Simulation summary

formula, symmetry, case, theory, remark, result, lab value
(11-20) InGaAs2 surface, "P3m1, trigonal", t_film = 6.2 Å, DFT (r2SCAN), -, ionization potential 5.5 eV, -
Cu2NI, I-4m2, -, DFT (LDA), -, atomic volume 19 Å^3/atom, -
delta′-NbN, -, -, DFT-PBE, -, lattice parameter along the a axis 2.982 Å; cell parameter along the c axis 5.563 Å; mass density 8.286 g/cc; mean nearest-neighbour distance 2.213 Å; minimum interatomic distance 2.213 Å, "a = 2.967, c = 5.547 Å (δ', anti-NiAs type); NbN (fcc, Fm-3m): density 8.47 g/cm³"
(010) TaVP2 surface, "Imm2, orthorhombic", t_film = 4.9 Å, DFT (r2SCAN), -, average DOS within approximately ±0.2 eV of the Fermi level 0.838 states/eV per atom, -
AlNi, "C2/m, monoclinic", -, MEAM (force field), -, mixing energy relative to Al and Ni in the Fm-3m structure -450.1 meV per atom, -
Ga4AlP2As3, R3m, "(11-20) surface, 7.8 Å film", hybrid DFT (HSE06), -, E_vac − E_CBM 3.9 eV, -
(110) zincblende SiC surface, -, H-capped slab of thickness 6.2 Å, DFT (r2SCAN), -, ionization potential 5.4 eV, -
SnPtS4, "C2/m, monoclinic", -, PBE+D3(BJ), doubtful, orientationally averaged effective hole mass (harmonic average) 0.578 m_0, -
MgCd2ZnSe4, "I-4, tetragonal", -, r²SCAN+D3(BJ), -, atomic volume 26 Å^3/atom, -
Al4AsP3, "P-43m, cubic", -, PET-OMAD-S (machine-learned potential), -, formation energy from the elements -0.5 eV atom⁻¹, -
(10-10) ScAlN2 surface, "R-3m, rhombohedral", t_film = 4.4 Å, RPBE, -, E_vac − E_CBM 3.1 eV, -
HfTiO4, P2/c, -, MACE-MPA-0 (machine-learned potential), -, atomic volume 13 Å^3/atom, -
cubic SrHfO3, Pm-3m, "V substituting for Hf, 1 in 8", DFT-PBEsol, -, net magnetic moment of the simulation cell (spin only) 1 μB; largest local magnetic moment (spin contribution) 0.895 μB, -
Pt4SSe7, -, two-dimensional structure, DFT (r2SCAN), doubtful, ionization potential 6.0 eV, -
HP3-SiS2, -, -, PET-OMAD-S (machine-learned potential), -, atomic volume 22 Å^3/atom, volume 21.34 Å³/atom (diffraction)
TaNb2C3, Immm, "(001) surface, 4.8 Å film", SevenNet-0 (machine-learned potential), -, surface formation energy 2.8 J m-2, -